Simulation summary

We ran HSE06@PBE on tetragonal BaHf₂O₆Sr [P4/mmm, No. 123] (under biaxial strain of +3% in the (001) plane) and found that its calculated bandgap energy is 5.2 eV.
We ran HSE06 on ZrSiO4 [F-43m] (on the lattice of TiSiO4) and found that its calculated bandgap energy is 6.5 eV. As measured, unstrained ZrSiO4 (I41/amd) has a band gap of 7.1 eV (estimate from synchrotron-excited luminescence spectra).
When monoclinic O₄PbSi [P2₁, No. 4] is calculated with PBE0, the calculated bandgap energy is 3.1 eV.
We ran HSE06@PBE on monoclinic LiNbO₃ [C2/m, No. 12] (under biaxial strain of +1% in the (001) plane) and found that its calculated bandgap energy is 5.6 eV. In experiments on unstrained LiNbO3 (R3c), the optical gap is 3.78 eV.
When trigonal CuInTe₂ [P3m1, No. 156] is calculated with PBE, the calculated bandgap energy is 0.0 eV. Experimentally, CuInTe2 (I-42d) has a band gap of 0.96 eV (approximate).
We ran HSEsol on trigonal SSeSn [P3̄m1, No. 164] (keeping the ZrSSe lattice) and found that its calculated bandgap energy is 1.0 eV. When SSeSn (alloy, P-3m1) is measured, the band gap is 1.59 eV (nanostructure, diffuse reflectance).
We ran HSE06@PBE on trigonal LaLuO₆Y₂ [P3m1, No. 156] (+1.5% uniaxial strain parallel to [0001]) and found that its calculated bandgap energy is 5.9 eV.
When trigonal SSeW [P3̄m1, No. 164] (+0.75% uniaxial strain parallel to [112̄0]) is calculated with GW (G0W0 from PBE), the calculated bandgap energy is 1.1 eV. Measurements on SSeW (P3m1) find an optical gap of 1.9 eV (film, 1 layer, 0 K, photoluminescence).
We ran PBE+D3(BJ) on monoclinic S₂Te₂WZr [Pm, No. 6] (keeping the WMoS₂Te₂ lattice) and found that its calculated bandgap energy is 0.0 eV.
When SrPbTi2O6 [P4/mmm] (+1.2% biaxial strain in the (001) plane) is calculated with RPBE, the calculated bandgap energy is 1.8 eV. In the lab, Pb0.5Sr0.5TiO3 (alloy) shows an optical gap of 3.55 eV (film).
When MoSSe [P-6m2] (-2% biaxial strain in the (0001) plane) is calculated with GW (G0W0 from PBE), the calculated bandgap energy is 1.2 eV. In the lab, MoSSe (P3m1) shows a band gap of 1.96 eV (film, 1 layer, 13 K, scanning tunnelling spectroscopy).
We ran optB88-vdW on WC-type CTa [P6̄m2, No. 187] and found that its calculated bandgap energy is 0.0 eV.
When a 2D sheet of PtS₄Se₄Sn₂Zr (+1.5% in-plane uniaxial strain perpendicular to the shortest lattice vector) is calculated with PBEsol, the calculated bandgap energy is 0.5 eV.
We ran PBE+rVV10L on a 2D sheet of Se₄SnV and found that its calculated bandgap energy is 0.0 eV.
We ran HSE06@PBE on CsRbSCl6 [P4/nmm] and found that its calculated bandgap energy is 3.0 eV.
We ran PBE0@PBE on trigonal LaLuO₂S [P3m1, No. 156] (under biaxial strain of -0.75% in the (0001) plane) and found that its calculated bandgap energy is 4.7 eV.
We ran PBE on tetragonal Ba₃Bi₃Mg₂ [P4̄m2, No. 115] and found that its calculated bandgap energy is 0.0 eV.
We ran PW91 on rhombohedral As₃Ga₂In₂Sb [R3m, No. 160] (+1.5% uniaxial strain parallel to [0001]) and found that its calculated bandgap energy is 0.0 eV.
We ran HSE06@PBE on orthorhombic BInN₂ [Pmm2, No. 25] and found that its calculated bandgap energy is 1.4 eV.
We ran HSEsol on monoclinic MoSe₆Ti₂ [C2/m, No. 12] and found that its calculated bandgap energy is 0.0 eV.
We ran PBE0@PBE on orthorhombic I₂NbSe₁₆Ta₃ [F222, No. 22] (remark: doubtful: the step to a band edge, which was taken from another method's bands, may not hold here) and found that its calculated bandgap energy is 0.9 eV.
When rhombohedral AsClCuIn [R3m, No. 160] is calculated with PBE+D3(BJ), the calculated bandgap energy is 0.0 eV.
When hexagonal CoMnSc₁₂Te₄ [P6̄2m, No. 189] (under biaxial strain of +2.25% in the (0001) plane) is calculated with PBEsol, the calculated bandgap energy is 0.0 eV.
We ran r2SCAN on CsCl-type AlPt (under biaxial strain of +0.75% in the (001) plane) and found that its calculated bandgap energy is 0.0 eV. Measurements on unstrained AlPt (cubic chiral B20 (FeSi type), P213) find a band gap of 0 eV (metallic, no gap).
We ran PBEsol on CuCo2O2S2 [Imma] (-0.5% uniaxial strain along [001]) and found that its calculated bandgap energy is 0.0 eV.
We ran PBE on orthorhombic NbSi₂Ti [Cmmm, No. 65] and found that its calculated bandgap energy is 0.0 eV.
We ran PBEsol on Sn5S2SeTe2 [I4mm] and found that its calculated bandgap energy is 0.3 eV.
We ran GFN1-xTB (tight binding) on monoclinic HfO₈Ti₃ [Cm, No. 8] (under biaxial strain of -0.5% in the (100) plane) and found that its calculated bandgap energy is 2.0 eV.
When monoclinic As₈Ga₇Sb [Pm, No. 6] is calculated with PBEsol, the calculated bandgap energy is 0.0 eV.
We ran LAK on rhombohedral KLiO₆Ta₂ [R32, No. 155] (external pressure of 1.5 GPa) and found that its calculated bandgap energy is 3.3 eV.
When orthorhombic AlGa₂In₃N₆ [Amm2, No. 38] is calculated with PBEsol, the calculated bandgap energy is 0.4 eV.
We ran PBE on orthorhombic MoN₂W [Pmm2, No. 25] (-3.6% uniaxial strain parallel to [001]) and found that its calculated bandgap energy is 0.0 eV.